Computed values

Calculations on HfPtSi (space group P6̄2m, hexagonal) with DFT-r2SCAN yield an average volume per atom of 16.1 Å^3/atom. Experiment gives HfPtSi (Pnma) a volume of 15.91 Å³/atom (diffraction).